Simulation summary

At the r2SCAN meta-GGA level, scandium manganese hydride (ScMnH8) (P-42m) shows a density of 2.77 g cm⁻³, a cohesive energy per atom of 2.51 eV atom⁻¹ and a N(E_F) of 0.103 per eV per atom.
According to r2SCAN meta-GGA, potassium silver telluride (KAgTe) (P4/nmm) has a net spin moment of 0.00 Bohr magnetons per atom.
According to DFT (PBE), sodium copper selenide (NaCuSe) (P4/nmm) has a net spin moment of 0.00 Bohr magnetons per atom.
According to r2SCAN+U, calcium cobalt oxide (Ca2CoO3) (Fddd) has a cell volume per atom of 12.3 Å³/atom. Measurements on Ca2CoO3 (Cm) find a volume of 19.71 Å³/atom (diffraction).
According to DFT (PBE), GdPdSn (Pnma) has a cell volume per atom of 22.9 Å³/atom. Experimentally, it has a volume of 22.08 Å³/atom (diffraction).
At the r2SCAN+U level, barium thorium titanium oxide (BaThTi2O6) (P-1) shows a ΔE_f of -3.48 eV atom⁻¹.
According to r2SCAN+U, cesium thallium nickel fluoride (Cs2TlNiF6) (R-3m) has a ΔE_f of -2.50 eV atom⁻¹.
At the r2SCAN meta-GGA level, Li9BN4 (C2/m) shows a ΔE_f of -0.60 eV atom⁻¹.
According to PBE against the same structure, potassium indium oxide (KInO2) (I-42d) (compare: structure) has a PBE energy above the lower-lying structure in the trial's report of 50 meV atom⁻¹.
According to r2SCAN+rVV10, Na4Zn3Ge2P3 (P3m1) has a net spin moment of 0.00 Bohr magnetons per atom.
At the DFT (PBE) level, Cs2Ni3Se4 (Fmmm) shows a net spin moment of 0.00 Bohr magnetons per atom.
According to DFT (PBE), CaHf(BO3)2 (Pmn21) has a density of 5.15 g cm⁻³, an energy above the convex hull of competing phases of 165 meV atom⁻¹ and a cohesive energy per atom of 6.74 eV atom⁻¹.